r2SCAN+rVV10 predicts that γ-cesium lead iodide (-0.8% uniaxial strain along [100]) has a mean atomic volume of 44 A^3/atom. Experiment gives unstrained CsPbI3 (Pnma) a volume of 44.39 Å³/atom (293 K, diffraction).